First-principles data

| crystal | space group | system | functional | remark | result | experiment |
|---|---|---|---|---|---|---|
| TlSn2Cl5 | I4/mcm | - | r2SCAN+rVV10 | without LO-TO splitting | highest zone-center phonon frequency 251 cm-1 | - |
| anti-CdI2-type dititanium oxide | - | - | DFT (r2SCAN) | - | plasma energy (a) 3.2 eV; plasma energy (c) 4.8 eV | - |
| cesium platinide | #194 | mobile electrons | r2SCAN+SOC | - | Seebeck coefficient at 300 K (doping 1e+18 per cm³) -670 μV/K; Seebeck coefficient at 300 K (doping 1e+19 per cm³) -472 μV/K; Seebeck coefficient at 300 K (doping 1e+20 per cm³) -274 μV/K; Seebeck coefficient at 300 K (doping 1e+21 per cm³) -90 μV/K | - |
| Cu3TaTe3Se | R3m | electrons | HSE06+SOC | - | Seebeck coefficient at 900 K (doping 1e+18 per cm³) -737 μV/K; Seebeck coefficient at 900 K (doping 1e+19 per cm³) -539 μV/K; Seebeck coefficient at 900 K (doping 1e+20 per cm³) -341 μV/K; Seebeck coefficient at 900 K (doping 1e+21 per cm³) -147 μV/K | - |
| NiIrSbO6 | #102 | - | r2SCAN+U | - | rms displacement along one axis at 298 K (Ni) 0.058 Å; rms displacement along one axis at 298 K (Ir) 0.046 Å; rms displacement along one axis at 298 K (Sb) 0.051 Å; rms displacement along one axis at 298 K (O) 0.070 Å | - |
| Y2Mo4O15 | #14 | mobile electrons | r2SCAN+SOC | - | Seebeck coefficient at 300 K (doping 1e+18 per cm³) -622 μV/K; Seebeck coefficient at 300 K (doping 1e+19 per cm³) -425 μV/K; Seebeck coefficient at 300 K (doping 1e+20 per cm³) -231 μV/K; Seebeck coefficient at 300 K (doping 1e+21 per cm³) -55 μV/K | - |
| GdCuO2 | #194 | - | DFT (PBEsol) | - | electronic permittivity 5.38; ionic permittivity 6.97; refractive index 2.32; birefringence 0.114; reflectance below the gap 0.158; electronic polarisability 8.89 Å³ per formula unit | - |
| VB3 | #12 | - | DFT (r2SCAN) | - | phonon energy below which half of the resistivity at 77 K lies 32 meV | - |
| Se2S | #1 | - | r2SCAN+rVV10 and r2SCAN | - | largest longitudinal e 0.11 C/m²; size of hydrostatic d 4.3 pC/N; largest thickness coupling k2 1.2 %; largest clamped film e31f 0.09 C/m²; largest harvesting figure 0.13 GPa | - |
| CuMnSbO6 | #102 | - | r2SCAN+U and HSE06 | - | elastic constant (C11) 270 GPa; elastic constant (C12) 194 GPa; elastic constant (C13) 142 GPa; elastic constant (C33) 454 GPa; elastic constant (C44) 123 GPa; elastic constant (C66) 204 GPa | - |
| BaMn2(P2O7)2 | #2 | - | r2SCAN+U and HSE06 | - | static dielectric constant 7.4 | - |
| bismuth pentafluoride | #87 | - | r2SCAN+rVV10 | without LO-TO splitting | highest zone-center phonon frequency 598 cm-1 | highest zone-centre phonon 618 cm⁻¹ (powder, 293 K, infrared spectroscopy) |
| BiMnO(PO4) | #14 | - | r2SCAN+U | - | rms displacement along one axis at 0 K (Bi) 0.032 Å; rms displacement along one axis at 0 K (Mn) 0.044 Å; rms displacement along one axis at 0 K (P) 0.041 Å; rms displacement along one axis at 0 K (O) 0.061 Å | - |
| BaGa2Te4 | #125 | - | r2SCAN+rVV10 | - | mean on site force constant (Ba) 53 N/m; mean on site force constant (Ga) 123 N/m; mean on site force constant (Te) 93 N/m | - |
| Ba3SrSb2O9 | #2 | holes | HSE06+SOC | The holes are so heavy that they may hop rather than move in bands, which the calculation assumes | Seebeck coefficient at 300 K (doping 1e+18 per cm³) 714 μV/K; Seebeck coefficient at 300 K (doping 1e+19 per cm³) 516 μV/K; Seebeck coefficient at 300 K (doping 1e+20 per cm³) 320 μV/K; Seebeck coefficient at 300 K (doping 1e+21 per cm³) 133 μV/K | - |
| KPO2NH | #148 | - | DFT (r2SCAN) | - | isochoric specific heat at 298 K 0.756 J/(g K) | - |